Computed values

α-N (Pa-3), at 2 GPa
functional: HSE06+D3
remark: doubtful: the pseudopotential, basis or grid may have caused an error
calculated band gap: 9.12 eV
experimental value: N2 (Pa-3): optical gap 8.5 eV (film, 6 K, VUV absorption)

ordered Cd0.75Zn0.25Se (R3m, rhombohedral)
functional: GGA-PBEsol
bulk modulus: 54 GPa

InAl3N2As2 (Cm, monoclinic), at p = 1.5 GPa
functional: GGA-PBEsol
volume: 16.7 Å³/atom

Sc6InGaN8 (C2, monoclinic)
functional: GGA-PBEsol
volume: 11.2 Å³/atom

ScTiHf2Pd12 (I4/mmm, tetragonal), [100] axis strained by -1.5%, remaining dimensions unchanged
functional: SOGGA
density of states within about 0.4 eV of the Fermi level: 0.192 states/eV per atom
energy relative to the unstrained cell: 3.995 meV/atom
uniaxial stress, positive in tension: -5.722 GPa

Mg4SiGeO8 (F-43m, cubic), (001)-plane biaxial strain: -1.5%
functional: rigid-ion Morse (force field)
volume: 9.9 Å³/atom

Cs3NbO4 (Imm2, orthorhombic)
functional: HSE
volume: 26.9 Å³/atom

Ta3W2Mo3 (Pmmm, orthorhombic), (001)-plane biaxial strain: +1%
functional: r²SCAN
density of states within about 0.2 eV of the Fermi level: 0.498 states/eV per atom
energy relative to the unstrained cell: 4.825 meV/atom
mean in-plane stress, positive in tension: 4.738 GPa

Zr3O (P6_322, hexagonal)
functional: r²SCAN
elastic constant C33: 245.4 GPa
elastic constant C44: 79.02 GPa
Poisson's ratio (Hill average): 0.309
longitudinal speed of sound in a polycrystal: 5.772 km/s
transverse speed of sound in a polycrystal: 3.036 km/s
elastic Debye temperature: 386.0 K

Hf5Ga3 (P6_3/mcm, hexagonal), (0001)-plane biaxial strain: +0.8%
functional: GGA-PBEsol
density of states within about 0.4 eV of the Fermi level: 0.803 states/eV per atom
energy relative to the unstrained cell: 2.128 meV/atom
mean in-plane stress, positive in tension: 2.274 GPa

HoFe3Cu2 (P6/mmm, hexagonal)
functional: BLYP+U
net magnetic moment: 1.55 μB/atom

TaVNi12Ga2 (I4/mmm)
functional: MACE-MPA-0 (machine-learned potential)
bulk modulus: 197 GPa